| compound | symmetry | method | volume [Å³ per atom] | measured |
|---|---|---|---|---|
| CeZrRe4 | P-3m1 | PBE | 18.3 | - |
| PtB | P63/mmc | PBE | 11.2 | volume 9.91 Å³/atom (diffraction) |
| UCu2Si2 | I4/mmm | r²SCAN | 15.9 | volume 15.75 Å³/atom (diffraction) |
| cubic Cs2TlAgCl6 | - | r2SCAN+rVV10 | 29.0 | - |
| LaHoAl4 | F-43m | r²SCAN | 21.1 | - |
| YIr2B2 | Fddd | r²SCAN | 14.6 | volume 14.40 Å³/atom (diffraction) |
| Ag10HgSb | C2 | PBEsol | 17.9 | - |
| TlPb2O2Br | P21/m | HSE06+D3 | 23.7 | - |